Computed values

Rb2LiCu5Se6 (P-4m2); DFT (r2SCAN); E$_{form}$: -0.6 eV per atom
CuBe2AlO4 (P-3m1); PBEsol, quasi-harmonic to first order; average linear thermal expansion coefficient at 300 K (PBEsol): 6.1 10⁻⁶/K; average α$_L$ (PBEsol, 300–1000 K): 8.7 10⁻⁶/K; thermodynamic Gruneisen parameter γ$_{th}$ from PBEsol at T = 300 K: 1.12; PBEsol thermal pressure coefficient at 300 K: 3.46 MPa/K
ZnNiHoSi$_2$ (I$\bar{4}$m2); phonons alone in r²SCAN, at 300 K; 300 K mean free path of conduction electrons: 17.0 nm
BeSiS$_3$ (I$\bar{4}$2d), temperature: 300; r²SCAN+rVV10; lattice thermal conductivity along the c axis at 300 K (BTE, r2SCAN): 19.25 W/m-K
Bi$_3$TlK$_2$ (P$\bar{3}$m1); r²SCAN+rVV10; K$_0$: 20 GPa
Hf$_2$O(100) (Pnnm); DFT (r2SCAN); γ$_{surf}$: 1.9 J/m²
Fe$_2$SiO$_4$ (Fd$\bar{3}$m), temperature: 300; Boltzmann equation in PET-OMat, on a structure that the potential relaxed and DFT didn't; κ$_C$/(κ$_P$ + κ$_C$) at 300 K (phonon BTE, ML potential): 5.97 %; τ$_{4ph}$⁻¹/τ$_{tot}$⁻¹ for heat-carrying phonons at T = 300 K (machine-learned potential, Boltzmann equation): 6.0 %; Λ at κ$_{cum}$/κ$_L$ = 0.5 (MLP-based phonon BTE, 300 K): 33.4 nm; 300 K lattice thermal conductivity (LTC) along a from the Peierls–Boltzmann equation using a machine-learned potential: 11.66 W/m-K; κ$_{ph}$,b (300 K, MLIP + BTE): 11.66 W/m-K; phonon thermal conductivity along the c axis at 300 K from the BTE with an ML potential: 11.66 W/m-K [lab value: Fe2SiO4 (Pnma): thermal conductivity 3.5 W/(m K) (296 K); Fe2SiO4 (fayalite, Pnma): thermal conductivity 3.16 W/(m K) (293 K)]
SnIr (P6/mmm); DFT (r2SCAN); volume: 20 Å³ per atom [lab value: SnIr (P63/mmc): volume 19.05 Å³/atom (diffraction)]